DFT results

Crystal	Space group	Case	Theory	Remark	Result	experiment
orthorhombic hafnium titanium molybdenum oxide HfTi2MoO8	Cmmm	-	PBEsol	-	net magnetization 0.17 μB/atom	-
hexagonal aluminum boride AlB2	P6/mmm	using the MgB2 cell parameters	PET-OMAD-S (machine-learned potential)	without LO-TO splitting	highest optical phonon frequency at Γ 841 cm⁻¹	unstrained AlB2 (hexagonal AlB2-type, P6/mmm): highest zone-centre phonon = 980 cm⁻¹ (Raman scattering)
8H-ZnS	-	-	PET-OMat-S (machine-learned potential)	-	ΔEf -0.82 eV per atom	ZnS (phase not stated): formation enthalpy = -205.6 kJ/mol, or -1.065 eV/atom (298 K)
tetragonal TiPbO3	-	+1.2% biaxial strain parallel to (100)	HSE06	doubtful: it includes the strain energy of another functional's geometry	E_strain -0.625 meV/atom	-